First-principles data

1. wurtzite magnesium telluride in P6₃mc, under biaxial strain of -4.5% in the (0001) plane: LDA atomic volume 31 A^3/atom [measured: unstrained MgTe (P63mc): volume 33.00 Å³/atom (diffraction)]
2. tetragonal Al₃Co in P4₂/mnm: SevenNet-l3i5 (machine-learned potential) (remark: without LO-TO splitting) highest-frequency Γ mode without LO–TO splitting 427 cm^-1